At the HSE level, scheelite-type LiSmMo₂O₈ (space group I4̄, #82) shows a cell volume per atom of 12.7 Å³ per atom.
According to r²SCAN, Heusler Co₂NbAl has a cell volume per atom of 13.1 Å³ per atom.
According to r²SCAN, Ni2In3 (space group P-3m1) has a cell volume per atom of 17.6 Å³ per atom. In the lab, it shows a volume of 17.65 Å³/atom (diffraction).
According to r2SCAN+rVV10, Sb2OSe2 (space group C2/m) has a cell volume per atom of 23.9 Å³ per atom.
According to r²SCAN, ErCd₄ (space group Imma, #74) has a cell volume per atom of 22.7 Å³ per atom.
According to r2SCAN+rVV10, NaCl-type YP has a cell volume per atom of 22.8 Å³ per atom. Experiment gives it a volume of 22.57 Å³/atom (diffraction).
According to r2SCAN+U, Ca₂W₃O₈ (space group Cm, #8) has a cell volume per atom of 12.6 Å³ per atom.
According to r2SCAN+U, BaNiO₃ (space group P6₃cm, #185) has a cell volume per atom of 13.2 Å³ per atom. When BaNiO3 (P63mc) is measured, the volume is 13.20 Å³/atom (diffraction).